DFT results

Task: estimate the r²SCAN result for carbon in Fd-3m (uniaxial strain ∥ [110]: -1.5%, transverse dimensions constant).
Answer: energy relative to the unstrained cell 4.924 meV/atom and uniaxial stress, positive in tension -18.96 GPa

Task: estimate the GGA-PBEsol result for InGa2PSb2 in I-4m2.
Answer: elastic constant C44 34.33 GPa, Poisson's ratio (Hill average) 0.284, Vickers hardness (empirical estimate) 4.191 GPa, longitudinal speed of sound in a polycrystal 4.147 km/s, transverse speed of sound in a polycrystal 2.279 km/s and elastic Debye temperature 250.9 K

Task: estimate the SevenNet-l3i5 (machine-learned potential) result for NbMo7N8 in P3m1 (-3% axial strain in the [0001] direction).
Answer: volume 10.4 Å³/atom

Task: estimate the GGA-PBE result for BST50 in Fm-3m (+2.4% biaxial strain in (001), no Poisson relaxation).
Answer: mean electron mass 0.61 m_e

Q: What does GLLB-SC give for SnGeSi10 in Cm (-3% biaxial strain in the (100) plane)?
A: The computed smallest direct gap is 0.996 eV.

Task: estimate the GGA-PBEsol result for Li5NCl2 in R-3m (-1.5% axial strain in the [1-100] direction) (remark: without LO-TO splitting).
Answer: top optical phonon 653 cm-1

Experimentally, Si (Fd-3m) has a bulk modulus of 98 GPa (isothermal).
Task: estimate the Tersoff (force field) result for bct Si in I4/mmm.
Answer: bulk modulus 89 GPa

Q: What does PET-OMat-S (machine-learned potential) give for MnPtAs in F-43m?
A: The lowest optical phonon at the zone centre (negative if imaginary) is 155.8 cm⁻¹.

Task: estimate the PBE+U result for Pb2HgS2Se in P3m1.
Answer: volume 26.1 Å³/atom

Q: What does vdW-DF give for hcp copper?
A: The density of states within about 0.2 eV of the Fermi level is 0.319 states/eV per atom and the mean Fermi velocity is 10.62 10⁵ m/s.

Q: What does GGA-PBE give for V4P in Pm-3m (remark: doubtful)?
A: The volume is 15.9 Å³/atom.

Task: estimate the PBE0 result for Mn2P2S3Se3 in Cm.
Answer: net moment 0.00 μB/atom

Task: estimate the GGA-PBE result for Sr2ZrTiO6 in P4/mmm (remark: doubtful).
Answer: hole mass (harmonic mean over directions) 1.312 m_e

Task: estimate the vdW-DF-cx result for ZrSi5Ge6 in Cm.
Answer: energy of formation 0.09 eV/atom

Task: estimate the DFT-LDA result for a sheet of HfVS4.
Answer: work function 6.04 eV

When GaAlO3 (alloy, R-3c) is measured, the band gap is 6.45 eV (film, XPS energy-loss onset).
Q: What does B3LYP give for GaAlO3 in R3m?
A: The computed band gap is 4.78 eV.

Q: What does PW91 give for HfZr2TiO8 in Cm (at a pressure of 12 GPa)?
A: The hole mass (harmonic mean over directions) is 2.687 m_e.

Task: estimate the PBE+U result for Na2Tl2Fe2O7 in P-3m1.
Answer: lattice constant a 5.747 Å and lattice constant c 7.589 Å

Q: What does GGA-PBE give for a free-standing 2D crystal of Sn3Ge5S3Se5?
A: The lattice constant a is 3.928 Å, the lattice constant b is 9.031 Å, the mean distance to the nearest neighbour is 2.559 Å and the height between the outermost atoms is 8.498 Å.

Task: estimate the PBE+D3(BJ) result for HfZrCl8 in P2 ((001) plane strained biaxially by +1.5%).
Answer: volume 28.1 Å³/atom

Q: What does GGA-PBEsol give for Zr4GeSb7 in Pm?
A: The energy of formation is -0.64 eV/atom.

Task: estimate the DFT-LDA result for hcp nickel in P6_3/mmc (remark: without LO-TO splitting).
Answer: top optical phonon 319 cm-1

Q: What does PET-OMAD-S (machine-learned potential) give for GeSiO4 in P2_12_12?
A: The volume is 8.5 Å³/atom.

Task: estimate the GGA-PBEsol result for NaLiNb2O6 in R3 ((0001) plane strained biaxially by +1.2%).
Answer: computed band gap 3.08 eV

Task: estimate the r²SCAN result for manganese silicon nitride in Pna2_1 (+1% biaxial strain in (010), no Poisson relaxation).
Answer: mean electron mass 2.79 m_e

Q: What does PET-OMat-S (machine-learned potential) give for AlGaNAs in P3m1?
A: The volume is 16.8 Å³/atom.

Q: What does AM05 give for Cr2MoO9 in P4/mmm (at a pressure of 10 GPa) (remark: doubtful)?
A: The density of states within about 0.4 eV of the Fermi level is 0.441 states/eV per atom.

Experiment gives MgTi2O5 (Cmcm) a band gap of 3.6 eV (298 K).
Q: What does DFT-LDA give for pseudobrookite magnesium dititanate?
A: The computed smallest direct gap is 2.820 eV.

When GaAgTe2 (I-42d) is measured, the volume is 29.51 Å³/atom (diffraction).
Task: estimate the PET-OMat-S (machine-learned potential) result for GaAgTe2 in P-42_1m.
Answer: volume 26.8 Å³/atom

Q: What does rev-vdW-DF2 give for Sn2GePb in Pm?
A: The density of states within about 0.4 eV of the Fermi level is 0.211 states/eV per atom.

Q: What does rev-vdW-DF2 give for Au9Ag2CuIn3 in P3m1?
A: The volume is 20.2 Å³/atom.

Measurements on BaMn2As2 (I4/mmm) find a band gap of 0.86 eV (single crystal, infrared transmission).
Q: What does rSCAN give for barium manganese arsenide in I4/mmm (spin polarization neglected)?
A: The computed band gap is 0.00 eV.